DFT results

compound  symmetry  method  V/N [A^3/atom]  experiment
CuB2O4  I-42d  r2SCAN+rVV10  8.8  volume = 8.82 Å³/atom (diffraction)
ScCl3 (scandium chloride)  R-3, #148  vdW-DF3-opt2  25.2  volume = 26.11 Å³/atom (293 K, diffraction)
RbSb (rubidium antimonide)  P212121, #19  rev-vdW-DF2  42.2  volume = 42.17 Å³/atom (diffraction)
KTaO3 (potassium tantalum oxide)  Pm-3m, #221  vdW-DF2  13.5  volume = 12.69 Å³/atom (298 K, diffraction)